crystal; symmetry; case; functional; result; expt.
face-centered cubic Sr; -; -; PBEsol; "length of lattice vector a 5.918 Å; density ρ 2.807 g/cm^3; mean nearest-neighbour (NN) spacing 4.185 Å; mean nearest-neighbour (NN) distance of strontium for a coordination number of 12 4.185 Å"; a = 6.09 Å (fcc, 293 K), density 2.54 g/cm³ (given as specific gravity)
YGa2; P6/mmm; +1.2% biaxial strain in the (0001) plane; PBEsol; "length of lattice vector a 4.210 Å; c 3.998 Å; density ρ 6.179 g/cm^3; mean nearest-neighbour (NN) spacing 2.669 Å; shortest Y–neighbor distance in the first coordination shell 3.147 Å; longest center-to-vertex distance in the Y coordination polyhedron 3.147 Å"; unstrained YGa2 (P6/mmm): a = 4.217, c = 4.111 Å (diffraction)